DFT results

| formula | symmetry | theory | sound velocity, longitudinal [km s⁻¹] | transverse speed of sound [km s⁻¹] | Θ_D [K] | experimental value |
|---|---|---|---|---|---|---|
| epsilon-FeSi | No. 198 | r2SCAN | 7.73 | 4.61 | 684 | Debye temperature 690 K (from elastic constants, ultrasonic elastic constants) |